Compound	Space group	Case	lab value	Method	Remark	Result
CrMoO₃	R3c	(011̄2) face	-	r²SCAN+U	-	surface energy γ 1.55 J m-2
FeCo₂Pd₂Pt	Amm2	j: 0.7, double counting: fixed, bands: pbesol, kelvin: 600	-	PBEsol+DMFT at 600 K with J = 0.7 eV and a fixed double counting, paramagnetic	-	PM-state E_gap (DMFT) 0.0 eV; DMFT long-time local moment along one axis in the paramagnetic state, maximum over sites 2.72 Bohr magnetons; highest DMFT-calculated instantaneous local moment along the quantization axis 2.90 Bohr magnetons
Fe₂PdSb₆	Pnnm	-	-	r²SCAN+rVV10	-	G-modulus 63 GPa; elastic modulus 155 GPa
Sn₂VO₄F	Pbca	-	-	r²SCAN+rVV10	the magnetic order is undecided	magnetic moment 0.00 μB/atom
Lu₂Cu₂MgS₅	Cmcm	-	-	r²SCAN+rVV10	-	E_form -1.53 eV/atom
Hg3AsSe4Br	P63mc	-	-	r²SCAN+rVV10	-	G-modulus 15 GPa; elastic modulus 38 GPa
AgSbSe₂	R3̄m	(011̄2) face	-	r²SCAN+D4	-	surface energy γ 0.39 J m-2
ZnTa2O5	Amm2	-	-	DFT-r2SCAN	-	E_form -2.66 eV/atom
CaMg₈Tc(CN₂)₁₀	P3̄m1	double counting: fixed, bands: pbesol, kelvin: 600	-	PBEsol+DMFT at 600 K with a fixed double counting	-	DMFT magnetic-ion character of the band-edge states (lesser of the two edge values, 0 if there is no gap or a broad band defines it) 0.00 %
CaCo₃O₆	Cmcm	(3 1 2) face	-	DFT-r2SCAN	-	electron work function 5.53 eV
ScMg3W6Si8	P1	-	-	DFT-PBEsol	-	E_form -0.30 eV/atom
NbRe₂Rh₅	Pmmn	-	-	DFT-r2SCAN	the crystal is unstable	negative of the reaction energy (−ΔE_r) with solid S 1.16 eV per S atom
Ti₂CN	R3̄m	-	Ti2CN (alloy, Fm-3m): Young's modulus = 430 GPa (sound velocity)	DFT-r2SCAN	-	G-modulus 208 GPa; elastic modulus 501 GPa
B1 CdS	-	-	CdS (P63mc): bulk modulus = 62 GPa	r²SCAN+rVV10	-	K_0 86 GPa
LaPdBi	P6₃mc	-	-	DFT-r2SCAN	-	energy released on N₂ uptake 0.87 eV per molecule; relative mass taken up as N₂ in the first step 2.3 %
MgZn3O4	Pm-3m	-	-	DFT-r2SCAN	-	magnetic moment 0.00 μB/atom
Ti₂BS	P6₃/mmc	(202̄1) face	-	DFT-PBEsol	-	surface energy γ 2.07 J m-2
AuGeNbO5	P21/c	-	-	DFT-r2SCAN	-	magnetic moment 0.00 μB/atom
SrCaAgF₅	Pmmn	-	-	DFT-r2SCAN	-	V/N 14.6 Å³ per atom
ZnMn₂SiS₅	C222	-	-	r²SCAN+rVV10	-	calculated density 3.23 g/cm³; decomposition energy ΔE_d (compound minus competing phases) 37 meV/atom; E_coh 4.14 eV/atom
In2SnO2	P-3	-	-	r²SCAN+rVV10	-	magnetic moment 0.00 μB/atom
Co2Ni	Pnma	-	-	DFT-PBEsol	-	V/N 10.4 Å³ per atom
AlHf₃N₅	P6₃/mmc	-	-	DFT-r2SCAN	-	calculated density 10.02 g/cm³; decomposition energy ΔE_d (compound minus competing phases) 225 meV/atom; E_coh 6.78 eV/atom; density of states at the Fermi energy 0.03 per eV per atom
Ni₂Pd₂Au	P4/mmm	-	-	DFT-r2SCAN	the magnetic order is undecided	magnetic moment 0.41 μB/atom